Simulation summary

DFT (r2SCAN) predicts that Cd5Se2Te3 (Cm) has a cell length a of 7.831 Å, a length of lattice vector b of 4.521 Å and a unit-cell edge length c of 18.62 Å. HSEsol gives an isolated sheet of Bi2Sb2SeSTe4 (remark: doubtful) a valence band maximum below the vacuum level of 5.2 eV. RPBE gives AlInN2 (P3m1) a volume of 13 Å³/atom. DFT (LDA) predicts that the (110) facet of L21 TiRu2Al (thickness t = 17.0 Å) has a density of states within about 0.2 eV of the Fermi energy of 0.754 states/eV per atom. DFT (PBEsol) predicts that Pb replacing Li (site 1 of 2) in Li2TaNbO6 (R3) (substitution level 1/8) (remark: doubtful: it includes the strain energy of another functional's geometry) has a substitutional energy of 4.7 eV. DFT (LDA) gives the (11-20) surface of HgSiN2 (P3m1) (6.3 Å film) (remark: doubtful: the cells may differ in a second way, such as a distortion that only some of them made, so their differences needn't come from the stated change) a valence band maximum below the vacuum level of 5.2 eV. DFT (PBE) gives a neutral vacant La site in SrLaCuO4 (I4mm) (35-site supercell) a density of states within about 0.4 eV of the Fermi energy of 0.315 states/eV per atom. DFT (PBEsol) gives Sc3AlO6 (R3) a formation enthalpy of -3.5 eV atom⁻¹. PET-MAD-S 1.6 (machine-learned potential) predicts that Ge substituting for Si (next to 2 Ni and 4 Pt) in Pt3NiSi4 (Pm) (1 in 16) has a substitutional energy of 0.5 eV. DFT (PBEsol) predicts that Cr3Ir (Pm-3n) has a density of states within about 0.4 eV of the Fermi energy of 1.365 states/eV per atom. DFT (PBEsol) predicts that InGa2P2Sb (I-4m2) has a cell length a of 4.104 Å and a unit-cell edge length c of 17.46 Å. DFT (PBEsol) predicts that Sb substituting for Sn in ε-Ag3Sn (Pmmn) (12.5% Sb) has a cell length a of 4.759 Å, a length of lattice vector b of 5.963 Å, a unit-cell edge length c of 5.140 Å, an average of the 12 shortest interatomic distances from the doping site of 2.977 Å and a volume change per atom of 0.410 %. DFT (PBEsol) predicts that a thin (010)-oriented layer of CoFe (≈10-Å-thick layer, film plane {110} in the underlying cubic frame, outermost Fe exchanged for W) has a magnetic moment per atom of 1.3 μ_B/atom. r2SCAN+rVV10 predicts that the (110) facet of AlInGaPSb2 (C2221) (thickness t = 17.2 Å) has a calculated VBM–CBM gap of 1.0 eV. DFT (PBEsol) gives the (11-20) surface of InGaAlP3 (P3m1) (4.0 Å film) a ⟨d_NN⟩ of 2.326 Å, a film thickness measured between the outermost atomic centers of 2.704 Å and a shortest interatomic contact of 2.281 Å. MACE-MPA-0+D3(BJ) (machine-learned potential) gives the (110) facet of InSb-I (thickness t = 11.7 Å) a surface energy γ of 0.6 J/m2. PBE+D3 gives the (11-20) surface of CdHgSSe (R3m) (4.3 Å film) a valence band maximum below the vacuum level of 5.7 eV. DFT (PBEsol) predicts that the (010) facet of Al2AsP (Pmc21) (thickness t = 20.4 Å) has an electron affinity χ of 4.1 eV. DFT (PBE) gives In replacing Ga in GaAl2N3 (Cmc21) (substitution level 1/4) a cell length a of 3.185 Å, a length of lattice vector b of 16.59 Å, a unit-cell edge length c of 5.138 Å, an average of the 4 shortest interatomic distances from the doping site of 2.116 Å and a volume change per atom of 2.814 %. HSE06@PBE predicts that the (100) surface of matlockite-type BaFI (P4/nmm) (11.5 Å film) has a calculated minimum direct band gap of 4.518 eV. PET-MAD-S 1.6 (machine-learned potential) gives the (101) surface of KAlTe2 (I4/mcm) (5.3 Å film) a surface energy γ of 0.1 J/m2. DFT (PBEsol) predicts that a neutral H interstitial defect in C15 YIr2 (Fd-3m) (24-site supercell) (remark: doubtful: the average over energy may be far from the value at the Fermi level itself, and can even change the other way) has a density of states within about 0.4 eV of the Fermi energy of 0.693 states/eV per atom. DFT (PBEsol) predicts that the (11-20) facet of SrAl2Si2 (P-3m1) (thickness t = 12.5 Å) has an electron affinity χ of 3.5 eV. DFT (LDA) predicts that Al2TeSe (R3m) has a calculated largest gap near E_F of 0.922 eV and a calculated energy separation between the highest filled and lowest empty states of 0.922 eV. DFT (PBE) gives the (10-10) facet of ZrN (P63/mmc) (thickness t = 8.3 Å) a ⟨d_NN⟩ of 2.244 Å, a film thickness measured between the outermost atomic centers of 6.920 Å and a shortest interatomic contact of 2.207 Å. SevenNet-0 (machine-learned potential) gives Zr2TiPdSi4 (Pm) (remark: doubtful: it relaxed to a cell whose proportions differ from the given one's by over 8%) a Hill-averaged shear modulus G_H of 36.97 GPa, a Hill Young's modulus E_H of 101.2 GPa and a Hill-averaged Poisson ratio of 0.369. PW91 predicts that a thin (001)-oriented layer of CoAl5 (≈13-Å-thick layer, film plane {111} in the underlying cubic frame, outermost Al exchanged for Fe) has a magnetic moment per atom of 0.3 μ_B/atom. PET-MAD-S 1.6 (machine-learned potential) gives PtPb (P63/mmc) a formation enthalpy of -0.3 eV atom⁻¹. In the lab, it shows a formation enthalpy of -69.39 kJ/mol, or -0.3596 eV/atom (high-temperature direct synthesis calorimetry). DFT (PBEsol) gives the (110) facet of B2 FeRh (Pm-3m) (thickness t = 12.6 Å) a calculated VBM–CBM gap of 0.0 eV. DFT (PBE) predicts that the (101) facet of Sr2Cu6P5 (I4/mmm) (thickness t = 4.1 Å) has a surface energy γ of 0.8 J/m2. DFT (PBEsol) predicts that Hg substituting for Ga in GaAl (R-3m) (1 in 25) has a cell length a of 2.876 Å, a unit-cell edge length c of 14.34 Å, an average of the 12 shortest interatomic distances from the doping site of 2.933 Å and a volume change per atom of 0.824 %. B3LYP gives Cd replacing Al in Sc2InAlN4 (Pmm2) (substitution level 1/4) a calculated energy separation between the highest filled and lowest empty states of 0.000 eV.